DFT results

crystal & space group & system & experimental value & method & remark & result \\
\hline
trifluorosulfonium tetrafluoroborate & Pnma, No. 62 & - & - & r²SCAN+rVV10 & - & net magnetization 0.0 μB per atom \\
Cu$_{6}$AsSe & P4mm, No. 99 & spin-orbit: if heavy & - & r²SCAN & - & minimum eigenvalue of the electron-phonon resistivity tensor ρ$_{e}$-ph at 300 K 22.51 micro-ohm cm; electrical resistivity anisotropy ratio (max/min) 2.09; phonon-limited resistivity at 77 K from the Ziman formula (r2SCAN, including any spin-orbit correction) 5.39 micro-ohm cm; temperature coefficient of the phonon-limited resistivity at 300 K (r2SCAN, with any spin-orbit correction) 0.348 % per K; Drude relaxation time at 300 K (r2SCAN, with any spin-orbit correction) 8.4 fs; r2SCAN plasma energy including any spin-orbit correction 4.63 eV \\
Pb2GeTa4O13 & P21 & (001) surface & - & r²SCAN & - & surface energy γ 0.9 J/m^2 \\
TiHfSc$_{2}$N$_{4}$ & R$\bar{3}$m, No. 166 & - & - & PBEsol & - & shear modulus 185 GPa; Young's modulus 445 GPa \\
CuBiTe$_{2}$ & R3m, No. 160 & - & - & PBEsol & - & compression modulus 54 GPa \\
Mo$_{3}$AlO$_{8}$ & P$\bar{1}$, No. 2 & wavelength: 555, thickness: 200 & - & r²SCAN & - & α$_{sol}$ (flat surface) 71 %; visible light transmittance of a film 200 nm thick 8 %; energy width of the hyperbolic regime 0.00 eV; reflectance contrast between polarisations at 555 nm 11 points \\
SrOs4B4 & P42/n & - & - & Meep, on r²SCAN & - & contrast for dense lines and spaces on the mask 95.5 %; mask-induced best-focus difference between two pitches 6.7 nm \\
CuCs$_{3}$Si$_{4}$ & Pmmn, No. 59 & - & - & HSE06 & - & formation enthalpy -0.1 eV per atom \\
FeMn$_{2}$B$_{4}$ & Immm, No. 71 & - & - & r²SCAN & - & largest site-resolved magnetic moment 2.48 μ_B; magnetic polarization J 1.48 T; spin polarization ratio at the Fermi energy (absolute value) 13 %; E(lowest non-FM order) − E(FM) 76 meV per magnetic atom \\
perovskite barium zirconium trisulfide & Pnma, No. 62 & - & thermal conductivity = 1.55 W/(m K) (295 K, time-domain thermoreflectance) & Boltzmann equation in r²SCAN+rVV10 & - & fractional contribution of intermode tunnelling to κ$_{ph}$ at T = 300 K from the phonon Boltzmann equation in r2SCAN 21.99 %; r2SCAN Boltzmann-transport lattice thermal conductivity anisotropy (highest/lowest direction) at 300 K 1.15; r2SCAN BTE phonon thermal conductivity κ$_{ph}$ in the direction of poorest heat conduction at 300 K 1.84 W/mK; mean phonon Γ/ω at 300 K (r2SCAN BTE) 4.42 %; lattice thermal conductivity (κ$_{xx}$ + κ$_{yy}$ + κ$_{zz}$)/3 at 300 K (r2SCAN, BTE) 1.97 W/mK \\
(NO)F·4HF & Cc, No. 9 & - & - & r²SCAN+rVV10 & - & formation enthalpy -1.4 eV per atom \\
TiLaSbO$_{6}$ & P312, No. 149 & - & - & Boltzmann equation in r²SCAN & - & fractional contribution of intermode tunnelling to κ$_{ph}$ at T = 300 K from the phonon Boltzmann equation in r2SCAN 4.89 %; r2SCAN Boltzmann-transport lattice thermal conductivity anisotropy (highest/lowest direction) at 300 K 1.24; r2SCAN BTE phonon thermal conductivity κ$_{ph}$ in the direction of poorest heat conduction at 300 K 4.29 W/mK; mean phonon Γ/ω at 300 K (r2SCAN BTE) 2.02 %; lattice thermal conductivity (κ$_{xx}$ + κ$_{yy}$ + κ$_{zz}$)/3 at 300 K (r2SCAN, BTE) 4.97 W/mK; mean phonon thermal conductivity κ$_{ph}$ at 300 K and 20 nm grain size calculated with the r2SCAN functional 2.7 W/mK \\
Si3C2S2 & P-4m2 & - & - & r²SCAN+D4 & - & calculated band gap 0.5 eV \\
LaCoSn & P4/nmm & - & - & r²SCAN & - & shear modulus 34 GPa; Young's modulus 85 GPa \\
Mn$_{4}$MgS$_{5}$ & I4/mmm, No. 139 & - & - & HSE06 & - & calculated minimum direct band gap 3.15 eV \\
HgCdTe2 & Cmmm & (100) surface & - & r²SCAN+rVV10 & - & surface energy γ 0.3 J/m^2 \\
Nb$_{3}$KC$_{2}$S$_{2}$ & P6$_{3}$/mmc, No. 194 & - & - & r²SCAN & - & compression modulus 133 GPa \\
NbInS$_{2}$ & P$\bar{6}$m2, No. 187 & - & - & r²SCAN & - & transport spin polarization (negative if minority spins dominate) 0.00 %; min. plasma freq. over all directions 2.57 eV; maximum directional plasma frequency ω$_{p}$,max 3.37 eV; ρ × λ 25.9 10⁻¹⁶ Ω m²; ρλ figure of merit along the optimum axis 22.4 10⁻¹⁶ Ω m²; worst-axis ρλ product 37.6 10⁻¹⁶ Ω m² \\
molybdenum dioxydichloride & C2/m, No. 12 & - & - & r²SCAN with independent particles and HSE06's gap, where absorption reaches 1 per μm & 0.53 eV above the gap & E(α = 1 μm⁻¹) 3.52 eV \\
aluminium phosphide & Iba2, No. 45 & (010) slab & - & r²SCAN & - & surface energy γ 0.8 J/m^2 \\
silver tetrabromomercurate(II) & Cmmm, No. 65 & - & - & r²SCAN+rVV10 & - & shear modulus 10 GPa; Young's modulus 27 GPa \\
Li$_{13}$I$_{17}$ & C2, No. 5 & - & - & r²SCAN+D4 & without LO-TO splitting & highest phonon wavenumber at q = 0 (without LO–TO splitting) 282 cm^-1 \\
Be$_{7}$Zn$_{2}$HgTe$_{10}$ & C2, No. 5 & - & - & r²SCAN+rVV10 & - & a-axis lattice thermal conductivity at 300 K (r2SCAN, phonon BTE) 7.25 W/mK; component of the lattice thermal conductivity tensor along b at 300 K (DFT-r2SCAN, BTE) 7.35 W/mK; lattice thermal conductivity κ$_{L}$ in the c direction at 300 K from the phonon BTE with the r2SCAN functional 6.76 W/mK; phonon MFP at 50% of cumulative κ$_{L}$ at 300 K from the Boltzmann transport equation with r2SCAN 215.8 nm; average lattice thermal conductivity κ$_{L}$ at 300 K without isotope scattering (Boltzmann transport equation, r2SCAN) 7.41 W/mK; 4-phonon to total scattering rate ratio for heat-carrying modes (phonon BTE, r2SCAN, 300 K) 7.8 % \\
scandium(II) oxide & Fm$\bar{3}$m, No. 225 & - & - & anisotropic Eliashberg theory in PBEsol & - & superconducting transition temperature from anisotropic Eliashberg theory 18.3 K \\
K2Cu3S2Cl & R-3m & - & - & r²SCAN+rVV10 & - & mass density 3.15 g/cc; formation energy ΔE$_{cp}$ relative to the most competing phases 42 meV per atom; energy of cohesion 3.68 eV per atom \\
high-pressure divanadyl pyrophosphate & - & - & - & Boltzmann equation in r²SCAN+U & - & relative contribution of phonon coherences to the lattice thermal conductivity at 300 K (BTE, r2SCAN+U) 8.29 %; r2SCAN+U BTE mode-averaged phonon linewidth normalized by frequency at 300 K 1.68 % \\
Ca2ScO3 & Immm & - & - & r²SCAN & - & net magnetization 0.0 μB per atom \\
AlGaCu$_{2}$Se$_{4}$ & I$\bar{4}$2m, No. 121 & temperature: 300 & - & r²SCAN & - & maximum directional lattice thermal conductivity at 300 K from the Boltzmann transport equation with r2SCAN 7.69 W/mK; average lattice thermal conductivity κ$_{L}$ at 300 K without isotope scattering (Boltzmann transport equation, r2SCAN) 7.29 W/mK; 4-phonon to total scattering rate ratio for heat-carrying modes (phonon BTE, r2SCAN, 300 K) 15.7 %; phonon MFP at 50% of cumulative κ$_{L}$ at 300 K from the Boltzmann transport equation with r2SCAN 163.0 nm; a-axis lattice thermal conductivity at 300 K (r2SCAN, phonon BTE) 7.69 W/mK; component of the lattice thermal conductivity tensor along b at 300 K (DFT-r2SCAN, BTE) 7.69 W/mK \\
Mn2Fe2PS3 & Amm2 & (001) surface & - & r²SCAN & - & surface energy γ 0.7 J/m^2 \\
MgCuLiGeTe$_{4}$ & I$\bar{4}$, No. 82 & - & - & r²SCAN & - & formation enthalpy -0.5 eV per atom \\
Li4CuAgSb2 & P-4m2 & temperature: 300 & - & HSE06 & - & component of the lattice thermal conductivity tensor along c at 300 K (DFT-HSE06, BTE) 1.73 W/mK \\
Ba3Al6Ge2O16 & C2 & - & - & r²SCAN & - & mass density 3.88 g/cc; formation energy ΔE$_{cp}$ relative to the most competing phases 45 meV per atom; energy of cohesion 5.96 eV per atom \\